Formula  Space group  Case  observed  Method  Remark  Result
Pb₄Hg₂S₃Se₃  #12  -  -  MACE-MPA-0 (machine-learned potential)  -  frequency of the lowest Γ-point optical mode (negative values denote imaginary frequencies) -77.56 1/cm
Ge₃In₂S₆  #160  -  -  rVV10  -  average volume per atom 22.7 A^3/atom
NaMgAs  #187  -  -  HSE06  -  calculated band gap 0.45 eV
Zr2ZnGa5  Cmmm  -  -  PBEsol  -  ΔE_f -0.45 eV per atom
CsWBr₆  #166  -  -  PBEsol  -  DOS near E_F (about ±0.2 eV) 1.200 states/eV per atom
B₄AlSb₃As₂  #44  [001] axis strained uniaxially by +2.25%  -  r²SCAN  without LO-TO splitting  highest phonon wavenumber at q = 0 (without LO–TO splitting) 600 1/cm
VFeF₆  #148  ε_biax = -1% in the (0001) plane  -  r²SCAN  -  magnetic moment per atom 0.38 μ_B/atom
GaAsO₄  #141  -  GaAsO4 (P3121): volume = 13.61 Å³/atom (173 K, diffraction)  SevenNet-0 (machine-learned potential)  -  average volume per atom 10.9 A^3/atom
ZrTiGe  P-62m  -  -  PET-OMat-S (machine-learned potential)  -  K_0 126 GPa
Al₂SiS  #122  [100] axis strained uniaxially by +1%  -  HSE06  -  calculated minimum direct energy gap 2.144 eV
Na2InBiCl6  R3  -  -  DD-RSH-CAM  -  calculated minimum direct energy gap 4.955 eV
PdCl₄  #109  -  -  PET-MAD-S 1.6 (machine-learned potential)  -  maximum phonon frequency at Γ (simulation cell) 356.1 1/cm
ordered HgS₀.₈Te₀.₂  #160  -  -  r²SCAN  -  frequency of the lowest Γ-point optical mode (negative values denote imaginary frequencies) 12.36 1/cm
Rb₆OTe₂  #164  same cell size and shape as Cs₆OTe₂  -  r²SCAN  -  average ε_∞ 3.625; n_∞ (orientational average) 1.904
LaRhGe  #129  -  -  PBEsol  -  ΔE_f -0.89 eV per atom
GaSb  #136  -  -  PBEsol  -  average volume per atom 30.1 A^3/atom
Cs₃TaTe₂Po₂  #42  -  -  mBEEF  -  m_h* (harmonic average over directions) 1.198 m₀
chalcopyrite ZnGeSb₂  -  (001) biaxial strain, ε_∥ = +3%, ε_⊥ = 0  -  PET-OMAD-S (machine-learned potential)  without LO-TO splitting  highest phonon wavenumber at q = 0 (without LO–TO splitting) 208 1/cm
InAl₃AsSb₃  #156  same cell size and shape as InGa₃AsSb₃  -  r²SCAN  -  frequency of the lowest Γ-point optical mode (negative values denote imaginary frequencies) 34.01 1/cm
CsLiSO₄  #216  -  -  HSE06+BSE  -  lowest direct exciton binding energy 1.266 eV; n_BSE(589 nm) 1.599
Ca₄TeSIBr  #10  -  -  r²SCAN  -  DOS near E_F (about ±0.4 eV) 0.463 states/eV per atom; maximum phonon frequency at Γ (simulation cell) 261.7 1/cm; ΔH_mix relative to Ca₄TeSI₂ (P2/m) and Ca₄TeSBr₂ (P2/m) 19.28 meV per atom
Sc₆CuAuIn₄  #139  ε_biax = -3% in the (001) plane  -  MACE-MPA-0 (machine-learned potential)  -  average volume per atom 20.9 A^3/atom
BaSrIr2Ge6  Amm2  -  -  r²SCAN  -  density 8.354 g/cm^3; average nearest-neighbor distance 2.629 Å; unit-cell edge length a 6.404 Å; b 6.384 Å; lattice parameter c 10.16 Å; average distance from Ba to its 17 nearest neighbors 3.430 Å
Nb2Ge  P4/nmm  -  -  PBEsol+DMFT  -  largest long-lived d-shell local moment in the paramagnetic state 0.071 Bohr magnetons; largest unscreened (instantaneous) d-shell local moment 1.740 Bohr magnetons; mass enhancement m*/m 1.104
Al₅P₂Sb₂As  #1  -  -  vdW-DF-C09  -  ΔH_mix relative to Al₅P₂As₃ (C2) and Al₅P₂Sb₃ (C2) 7.797 meV per atom
SnMoS₄  #8  -  -  r²SCAN+rVV10+SOC  -  ΔE_f -0.48 eV per atom
In3GaPSb3  Amm2  -  -  HSE06  -  ΔE_f -0.17 eV per atom
LiHS  Ama2  -  -  PET-OMAD-S (machine-learned potential)  without LO-TO splitting  highest phonon wavenumber at q = 0 (without LO–TO splitting) 2506 1/cm
CaCN₂  #166  -  -  r²SCAN  doubtful: two programs disagree under PBEsol  mean κ_lat (T = 300 K) 15.97 W/m·K; κ_L (⊥ c, 300 K) 16.44 W/m·K; κ_ph ∥ c at 300 K 15.02 W/m·K; Tr(κ_L)/3 at 300 K with zero isotopic mass variance 16.20 W/m·K
FeCo₄Mn  #191  [0001] axis strained uniaxially by +1.2%  -  LDA  doubtful  magnetic moment per atom 0.58 μ_B/atom
VZn₂Ga  #123  -  -  BLYP  -  average volume per atom 14.6 A^3/atom
Ra₃CaO₄  #65  -  -  optB86b-vdW  -  calculated minimum direct energy gap 1.542 eV